Computed values

crystal & space group & case & method & remark & result & measured \\
\hline
Ge1 Li1 Rh1 Ti1 & No. 216 & - & PET-MAD-S 1.6 (machine-learned potential) & - & cell volume per atom 13.7 Å3/atom & - \\
Nb1 Si2 Ti3 & No. 65 & - & GGA-PBEsol & without LO-TO splitting & top zone-centre optical mode 359 cm-1 & - \\
Hf2ZrN & Cmmm & - & HISS & without LO-TO splitting & top zone-centre optical mode 642 cm-1 & - \\
CrN & P-6m2 & on the lattice of MoN & DFT-LDA & - & electronic DOS in a window of about ±0.2 eV centered on the Fermi energy 0.877 states/eV per atom; Fermi velocity averaged over the Fermi surface 2.762 10⁵ m/s; largest single-site spin moment (m_max) 0.000 Bohr magnetons & unstrained CrN (orthorhombic, Pnma): ordered moment = 2.4 μB (for Cr) \\
Te1 Ti5 & No. 65 & P = 12 GPa & PET-OMAD-S (machine-learned potential) & without LO-TO splitting & top zone-centre optical mode 303 cm-1 & - \\
Cr1 Fe1 Ta2 & No. 225 & +2% (001) biaxial strain & PBEsol+DMFT & - & largest paramagnetic-state d-shell local moment at long times 0.302 Bohr magnetons; largest unscreened (instantaneous) d-shell local moment 1.787 Bohr magnetons; QP mass enhancement 1.331 & - \\
Ag1 O4 Sc1 Sn1 & No. 82 & - & SevenNet-l3i5 (machine-learned potential) & without LO-TO splitting & top zone-centre optical mode 708 cm-1 & - \\
Al3 Pd2 Pt1 & No. 123 & - & r²SCAN & - & product of resistivity and electron mean free path along the c direction 10.68 10⁻¹⁶ Ω m² & - \\
Ca1 F2 N2 Sr3 & No. 166 & - & r2SCAN+D3(BJ)-ATM & doubtful: it includes the strain energy of another functional's geometry & mixing energy relative to Sr₂NF and Ca₂NF in the Fd3̄m structure 17.43 meV/atom & - \\
B3 P2 Sb1 & No. 156 & -0.75% (0001) biaxial strain & AM05 & - & E_strain 1.782 meV/atom; half-trace of the in-plane stress tensor (compression negative) -2.759 GPa & - \\
A15 molybdenum & - & - & PET-OMAD-S (machine-learned potential) & - & bulk modulus B 259 GPa & Mo (bcc, Im-3m): bulk modulus = 261 GPa \\
Ba1 Br4 I4 Sr3 & No. 6 & - & r²SCAN & - & enthalpy of formation -2.38 eV per atom & - \\
S2 Se1 Y2 & No. 71 & - & MS2 & - & theoretical bandgap 2.23 eV & - \\
D03 Fe₃Ga & No. 225 & - & PET-OMat-S (machine-learned potential) & - & cell volume per atom 11.9 Å3/atom & Fe3Ga (Pm-3m): volume = 12.45 Å³/atom (diffraction) \\
In2 P1 Sb1 & No. 160 & - & MACE-MPA-0+D3(BJ) (machine-learned potential) & - & frequency of the lowest Γ-point optical mode (negative values denote imaginary frequencies) 25.83 cm-1 & - \\
Ag1 Cu1 P2 Sr2 & No. 187 & - & r²SCAN & - & D_calc 5.111 g/cm³; mean NN distance 2.718 Å; unit-cell edge length a 4.272 Å; unit-cell parameter c 8.398 Å; average Cu-site bond length (3 nearest neighbors) 2.467 Å & - \\
beta-strontium bromide & No. 225 & - & HSE06+D3 & - & theoretical bandgap 5.37 eV & - \\
elpasolite Cs₂LiLuCl₆ & - & - & HSE & - & theoretical bandgap 6.79 eV & - \\
Ag1 Cu1 Nb1 & No. 194 & - & GGA-PBEsol & - & frequency of the lowest Γ-point optical mode (negative values denote imaginary frequencies) 86.48 cm-1 & - \\
Al1 In2 Mg1 & No. 119 & +1.5% (001) biaxial strain & LAK & - & electronic DOS in a window of about ±0.2 eV centered on the Fermi energy 0.383 states/eV per atom; Fermi velocity averaged over the Fermi surface 12.83 10⁵ m/s; half-trace of the in-plane stress tensor (compression negative) 1.025 GPa & - \\
Ba2Bi2O2TeS2 & C2/m & - & HSE12s & doubtful: the cell and its end members may not have kept one structure & mixing energy relative to Ba₂Bi₂O₂S₃ and Ba₂Bi₂O₂Te₃ in the C2/m structure 26.17 meV/atom & - \\
C1 Mo2 N3 Nb2 & No. 156 & - & optPBE-vdW & doubtful: it includes the strain energy of another functional's geometry & enthalpy of formation -0.72 eV per atom & - \\
In2Al3P2As3 & R3m & - & r²SCAN & - & theoretical bandgap 1.26 eV & - \\
Br6 Sc1 Sn1 Tl1 & No. 149 & ε_[11̄00] = -1.5%, uniaxial & SCAN0 & - & theoretical minimum direct band gap 4.580 eV & - \\
Cd1 Hg1 S4 Zn2 & No. 111 & - & rev-vdW-DF2 & - & cell volume per atom 23.0 Å3/atom & - \\
Al2 Ga1 Zr1 & No. 139 & - & HSEsol & - & bulk modulus B 115 GPa & - \\
hcp hafnium & No. 194 & - & GGA-PBEsol & - & cell volume per atom 21.6 Å3/atom & volume = 22.35 Å³/atom (diffraction) \\
Br2 F4 Rb2 Te1 & No. 139 & - & HSE & - & theoretical minimum direct band gap 3.089 eV & - \\
V3Mo5 & P4/mmm & -0.5% biaxial strain in the (001) plane & HSE & - & cell volume per atom 14.3 Å3/atom & - \\
AgAlSiSe4 & I-4 & - & r²SCAN & without LO-TO splitting & top zone-centre optical mode 415 cm-1 & - \\
In3P2As & Imm2 & - & PET-MAD-S 1.6 (machine-learned potential) & - & bulk modulus B 61 GPa & - \\
Al3 Cu1 Ni1 Pt1 & No. 99 & - & r²SCAN & - & enthalpy of formation -0.64 eV per atom & - \\